Computed values

NpAsTe (P4/nmm), uniaxial strain ε = +3% along [001] by r2SCAN => net magnetization 1.19 μ_B/atom
CdTe (cadmium telluride) (P-3m1) by r2SCAN+D3(BJ) => electron band mass 0.16 m_0; vs lab value: CdTe (F-43m): electron mass 0.1 m_e (298 K)
AgSn<sub>2</sub>Sb (R-3m) by vdW-DF3-opt2 => computed energy gap 0.00 eV
PtCo<sub>5</sub>Al<sub>6</sub> (Cmmm), at 4 gigapascals by PBEsol => atomic volume 11.6 Å^3/atom
MnCo<sub>2</sub> (Fd-3m) by PET-OMat-S (machine-learned potential) => aggregate compressional wave velocity V<sub>P</sub> 5.380 km/s, speed of sound (shear waves, polycrystal) 2.570 km/s, Θ<sub>D</sub> (elastic) 372.8 K
zinc-blende aluminum arsenide, (001) biaxial strain, ε = -2% by PET-OMat-S (machine-learned potential) => atomic volume 23.0 Å^3/atom; vs lab value: unstrained AlAs (F-43m): volume 22.67 Å³/atom (diffraction)
NaMnO<sub>2</sub> (sodium manganese dioxide) (P-1) by PBEsol+DMFT => highest long-lived on-site d-electron moment in the paramagnetic (PM) phase 3.891 μB, largest instantaneous d-electron local moment 3.970 μB
CaTeO<sub>3</sub> (calcium tellurite) (P2<sub>1</sub>/c) by MACE-MPA-0 (machine-learned potential) => atomic volume 16.2 Å^3/atom; vs lab value: CaTeO3 (P-1): volume 16.41 Å³/atom (200 K, diffraction)
FeNi7B4 (Cmm2) by OFR2 (remark: doubtful: it includes the strain energy of another functional's geometry) => formation enthalpy -0.29 eV atom⁻¹
CaIrSn<sub>2</sub> (Cmcm) by r2SCAN => cell parameter a 4.318 Å, lattice parameter b 10.88 Å, unit cell dimension c 7.602 Å, ρ<sub>calc</sub> 8.739 g/cm3, average distance from each atom to its closest neighbor 2.813 Å; vs lab value: a = 4.295, b = 10.795, c = 7.586 Å (X-ray diffraction, on the paper's own axes)
InGa<sub>6</sub>As<sub>5</sub>Sb<sub>2</sub> (Imm2) by PET-MAD-S 1.6 (machine-learned potential) => formation enthalpy -0.35 eV atom⁻¹
MgRh<sub>2</sub>CoC (P4/mmm) by HSE06 => largest local magnetic moment (spin contribution) 2.062 μB
Ta<sub>4</sub>SnC<sub>2</sub>As (P-6m2), (0001) biaxial strain, ε = +2.4% by r2SCAN => atomic volume 15.3 Å^3/atom
MgY2Te4 (R-3m) by PET-MAD-S 1.6+D3(BJ) (machine-learned potential) => formation enthalpy -1.46 eV atom⁻¹
C<sub>6</sub>HF<sub>2</sub>N<sub>3</sub>O<sub>6</sub> (C2), at 1.5 gigapascals by r2SCAN (remark: doubtful) => electron band mass 3.97 m_0
CrPd2Ag (P4/mmm), at 4 GPa by OFR2 => net magnetization 0.87 μ_B/atom
Ti<sub>2</sub>Sb (Pnma) by HSE06 (remark: doubtful: it includes the strain energy of another functional's geometry) => formation enthalpy -0.54 eV atom⁻¹
Ba<sub>7</sub>Ga<sub>3</sub>O<sub>2</sub> (Cmmm) by HSE06 => N(E) within ~0.4 eV of E<sub>F</sub> 0.520 states/eV per atom
Bi<sub>2</sub>CuAgO<sub>4</sub> (P-6m2) by HSE06 => computed energy gap 1.59 eV
Co<sub>2</sub>PdGeSi<sub>2</sub> (P4/mmm), at 3 gigapascals by PBEsol => net magnetization 0.17 μ_B/atom
Ba3Au2Zn2P4 (P-3m1) by r2SCAN => cell parameter a 4.319 Å, unit cell dimension c 16.56 Å, ρ<sub>calc</sub> 6.583 g/cm3, average distance from each atom to its closest neighbor 2.700 Å, smallest first-neighbour distance of barium 3.242 Å, longest Ba bond length in the first coordination shell 3.689 Å
AgZnNbO<sub>4</sub> (I-4) by r2SCAN => electron band mass 0.61 m_0
ErAgTe<sub>2</sub> (P-42<sub>1</sub>m), at 1 gigapascals by HSE06 (remark: doubtful) => computed energy gap 1.48 eV
CoCu2Pt2Pd4 (Imm2) by EAM (force field) => atomic volume 13.6 Å^3/atom
Ti<sub>3</sub>MoPd<sub>2</sub> (P-3m1) by BEEF-vdW (remark: doubtful: it includes the strain energy of another functional's geometry) => formation enthalpy -0.36 eV atom⁻¹
Au5ScS4 (P-1) by PBEsol => formation enthalpy -0.38 eV atom⁻¹
CaCoNiGe<sub>2</sub> (I-4m2) by r2SCAN => bulk modulus K 96 GPa
Cs<sub>3</sub>RbNa<sub>2</sub>BiAs (P3m1) by WC (remark: doubtful: it includes the strain energy of another functional's geometry) => formation enthalpy -0.36 eV atom⁻¹
MgTiIrAl (F-43m) by PET-OMat-S (machine-learned potential) => atomic volume 15.3 Å^3/atom
Ru<sub>7</sub>Al<sub>2</sub> (P-3m1), lattice parameters set to Fe<sub>7</sub>Al<sub>2</sub> values by BEEF-vdW => net magnetization 0.13 μ_B/atom
HfTiSSe<sub>3</sub> (Pm) by TM (remark: doubtful: it includes the strain energy of another functional's geometry) => formation enthalpy -1.33 eV atom⁻¹
SiCl<sub>4</sub> (silicon tetrachloride) (I-43m), at 0.5 gigapascals by r2SCAN+rVV10 => strong-absorption onset (α = 10 μm⁻¹) 6.886 eV, R(589 nm) 6.485 %, index of refraction at 589 nm 1.683, extinction coefficient at 589 nm 0.000, index of refraction at 193 nm 2.074, extinction coefficient at 193 nm 0.002